Simulation summary

| Compound | Space group | System | experiment | Functional | Remark | Result |
|---|---|---|---|---|---|---|
| hexagonal BaTiS3 | #194 | under 3 GPa pressure | BaTiS3 (P63/mmc) at ambient pressure: volume = 22.92 Å³/atom (diffraction) | DFT (PBE) | - | cell volume per atom 21.9 Å3/atom |
| Ge8SSe7 | Pm | -1.2% biaxial strain in the (001) plane | - | rev-vdW-DF2 | - | calculated lowest direct bandgap 0.710 eV |
| O2 Pb1 Pd1 | #74 | +1.5% [001] uniaxial strain | - | DFT (PBE) | - | calculated electronic band gap 0.00 eV |
| wurtzite AlAs | P63mc | on the lattice of GaAs | unstrained AlAs (F-43m): Poisson's ratio = 0.27, longitudinal speed of sound = 5.7 km/s (approximate, derived from GaAs/AlAs superlattice line frequencies with elastic model, along growth axis, Raman folded acoustic phonons); unstrained AlAs (cubic, F-43m): Debye temperature = 417 K (300 K) | DFT-LDA | - | elastic stiffness constant C33 160.4 GPa; elastic stiffness constant C44 31.92 GPa; ν_VRH 0.287; longitudinal sound velocity vl (polycrystalline) 5.884 km s⁻¹; transverse acoustic velocity vT in polycrystalline form 3.214 km s⁻¹; Debye characteristic temperature from elastic data 381.0 K |
| La1 S6 Ti2 Y1 | #225 | - | - | RPBE | - | cell volume per atom 21.3 Å3/atom |
| σ-Ta2Al | - | - | band gap = 0 eV (metallic, no gap) | DFT (PBE) | - | calculated electronic band gap 0.00 eV |
| Hf1 Pt1 S4 | #10 | - | - | PBE+D3(BJ) | - | ρ 7.035 g/cm3; average nearest-neighbor distance 2.441 angstrom; cell length a 5.633 angstrom; unit-cell parameter b 3.589 angstrom; c-axis length 5.862 angstrom; angle between the a and c axes of the conventional cell 92.28 ° |
| GeGaSbTe4 | - | sheet, +2.4% biaxial strain in its plane | - | DFT (PBEsol) | doubtful | electron affinity χ 4.42 eV |
| Ga2BSbAs2 | P3m1 | - | - | DFT (PBEsol) | - | formation energy from the elements -0.05 eV per atom |
| CsCl-type NiAl | - | under biaxial strain of -0.5% in the (001) plane | - | MACE-MPA-0 (machine-learned potential) | without LO-TO splitting | maximum zone-center phonon frequency (no LO-TO splitting) 278 1/cm |
| Ge3Si3N8 | P-6 | +1.5% biaxial strain in the (0001) plane, other dimensions held | - | DFT (PBE) | - | E_strain 7.563 meV per atom; direction-averaged in-plane stress σip (positive for tension) 7.000 GPa |
| Co2 Ge1 Ni6 Si3 | #156 | under 15 GPa pressure | - | DFT (PBEsol) | - | cell length a 3.819 angstrom; c-axis length 9.626 angstrom; ρ 8.561 g/cm3; average nearest-neighbor distance 2.267 angstrom; distance from silicon to the closest atom in its first coordination shell 2.208 angstrom; maximum first-shell bond length around silicon 2.544 angstrom |
| chalcopyrite CuTlSe2 | - | under biaxial strain of -0.75% in the (110) plane | - | DFT (PBEsol) | - | out-of-plane strain ε⊥ for the (110) orientation 0.717 % |
| Hf1 O6 Sr2 Ti1 | #87 | - | - | DFT (PBEsol) | - | ρ 6.551 g/cm3; average nearest-neighbor distance 2.098 angstrom; cell length a 5.601 angstrom; c-axis length 8.042 angstrom; average Hf-site bond length (6 nearest neighbors) 2.058 angstrom |
| CrVS4 | Imma | at 2 GPa | - | DFT (r2SCAN) | - | magnetization M 0.47 μB/atom |
| rock salt ScN | #225 | under biaxial strain of +2% in the (001) plane | unstrained ScN (Fm-3m): band gap = 0.9 eV | AM05 | - | calculated electronic band gap 0.00 eV |